Compound & Symmetry & System & lab value & Functional & Remark & Result \\
\hline
ordered Ta$_{3}$Sn$_{0.5}$Ge$_{0.5}$ & No. 200 & - & - & PET-OMat-S (machine-learned potential) & - & bulk modulus B 182 GPa \\
HfNb$_{4}$N$_{5}$ & No. 71 & 4 GPa & - & GGA-PBE & - & mean atomic volume 10.9 A^3/atom \\
ω-titanium & - & biaxial ε$_{∥}$ = -0.8%, (11$\bar{2}$0) plane & unstrained Ti (P63/mmc): volume = 17.66 Å³/atom (diffraction) & EAM (force field) & - & mean atomic volume 17.3 A^3/atom \\
Mg2ZnO3 & P-6m2 & - & - & r²SCAN & - & hole eff. mass (directional harmonic avg.) 1.868 m_0 \\
AlN (aluminum nitride) & - & +2% [0001] uniaxial strain, lateral dimensions fixed & - & GGA-PBEsol & - & lowest zone-centre optic mode frequency (negative when imaginary) 232.0 cm-1 \\
Ni4SiGe3 & Pm & +2% uniaxial strain along [010] & - & GGA-PBEsol & doubtful & ΔE vs. the undeformed cell 1.279 meV per atom \\
CaNbO$_{2}$S & No. 123 & in the SrNbO$_{2}$S lattice & - & GGA-PBE & - & C33 188.7 GPa; C44 24.46 GPa; Poisson's ratio (Voigt–Reuss–Hill average) 0.297 \\
alpha-germanium telluride & No. 160 & biaxial ε$_{∥}$ = -1.6%, (0001) plane & - & GGA-PBEsol & - & ΔE vs. the undeformed cell 4.535 meV per atom; average in-plane stress (tensile positive) -1.708 GPa \\
Rb$_{3}$PBr$_{6}$ & No. 225 & 1 GPa & - & GGA-PBE & - & C11 44.62 GPa; C12 5.45 GPa; C44 -8.02 GPa \\
ordered W$_{0.5}$Mo$_{0.5}$O$_{2}$ & No. 8 & - & - & rev-vdW-DF2 & doubtful & electron band mass 0.64 m_0 \\
Nb$_{3}$SnS$_{8}$ & No. 160 & - & - & GFN1-xTB (tight binding) & doubtful: it relaxed to a cell whose proportions differ from the given one's by over 8% & lowest zone-centre optic mode frequency (negative when imaginary) 77.22 cm-1 \\
HfVMn & No. 74 & +2% uniaxial strain parallel to [001] & - & PET-OMat-S (machine-learned potential) & - & mean atomic volume 15.2 A^3/atom \\
Sr$_{2}$SnZrO$_{6}$ & No. 123 & 9 GPa & - & GGA-PBE & - & calculated minimum direct band gap 4.474 eV \\
ordered Bi$_{2}$S$_{1.5}$Te$_{1.5}$ & - & atomically thin sheet & - & GGA-PBEsol & - & ionization energy 5.47 eV \\
CoAl (cobalt aluminide) & No. 8 & +2% biaxial strain parallel to (010), zero out-of-plane strain & - & GGA-PBEsol & - & net magnetic moment μ 0.19 μB per atom \\
Sb4SeTe5 & P1 & +1% biaxial strain in the (010) plane, other dimensions held & - & PBE+D3(BJ) & doubtful: it relaxed to a cell whose proportions differ from the given one's by over 8% & ΔE vs. the undeformed cell 1.664 meV per atom; average in-plane stress (tensile positive) 0.848 GPa \\
ordered CoGe$_{0.25}$Si$_{0.75}$ & No. 4 & +3.6% [010] uniaxial strain, lateral dimensions fixed & - & r2SCAN+rVV10 & - & electronic DOS in a window of about ±0.4 eV centered on the Fermi energy 0.497 states/eV per atom \\
Al$_{2}$BiBr & No. 8 & - & - & PBE+D3(BJ) & doubtful: the gap is so narrow that the bands may be inverted & electron band mass 0.21 m_0 \\
WMo$_{2}$VS$_{8}$ & No. 44 & - & - & rev-vdW-DF2 & - & mean atomic volume 17.6 A^3/atom \\
ordered NiGe$_{0.5}$Si$_{0.5}$ & No. 26 & - & - & MACE-MPA-0 (machine-learned potential) & - & E$_{f}$ -0.39 eV atom⁻¹ \\
MgO (magnesium oxide) & - & - & formation enthalpy = -601.7 kJ/mol, or -3.118 eV/atom (298 K, Kubaschewski thermochemical tables) & PBE+D4 & - & E$_{f}$ -2.79 eV atom⁻¹ \\
LaScO$_{3}$ (lanthanum scandate) & No. 156 & - & - & optB86b-vdW & - & hole eff. mass (directional harmonic avg.) 2.002 m_0 \\
Ge$_{2}$SnMgO$_{4}$ & No. 99 & 6 GPa & - & GGA-PBE & - & calculated minimum direct band gap 2.014 eV \\
Ge$_{2}$CO$_{6}$ & No. 21 & - & - & HSE06@PBE & - & calculated band gap E$_{g}$ 5.34 eV \\